Computed values

Calculations on HgBe4S5 (R3m) with HSE yield a theoretical band gap of 2.06 eV.

With DFT-LDA, we obtain for YNi2B2C (I4/mmm) a theoretical band gap of 0.00 eV. Experimentally, it has a band gap of 0 eV (a metal, no gap).

With HSE, we obtain for K2IClF2 (I4mm) a theoretical band gap of 2.70 eV.

With HSE, we obtain for 2H-SiC (P63mc) (+0.75% biaxial strain in the (11-20) plane) a theoretical band gap of 3.13 eV. As measured, unstrained SiC (2H, P63mc) has a band gap of 3.2 eV.